Computed values

compound & symmetry & case & theory & volume [Å³ per atom] & experimental value \\
\hline
Hf3 N8 Si3 & #5 & - & DFT (PBE) & 11.8 & - \\
O4 Ti1 V1 & #7 & +1.5% biaxial strain in the (010) plane & PET-OMat-S (machine-learned potential) & 10.7 & - \\
YAgO2 & P63/mmc & +2.4% biaxial strain in the (0001) plane & optB88-vdW & 17.3 & - \\
Hg3SSe2 & I-4m2 & - & DFT (PBEsol) & 27.8 & - \\
Ge2 S1 Te1 & #6 & +2% biaxial strain in the (001) plane & DFT (PBE) & 27.0 & - \\
PbSi2C2Sn & Imm2 & - & DFT (PBE) & 18.8 & - \\
O2 V1 & #225 & at 6 GPa & DFT (PBE) & 8.8 & O2 V1 (P21/c) at ambient pressure: volume 9.84 Å³/atom (diffraction) \\
C5 Ta2 Ti2 V1 & #166 & -0.75% biaxial strain in the (0001) plane & DFT (PBEsol) & 10.0 & - \\